Computed values

Formula, Space group, Functional, V/N [Å³ per atom], measured
NbPtSi, No. 62, DFT (r2SCAN), 15.2, volume = 15.00 Å³/atom (diffraction)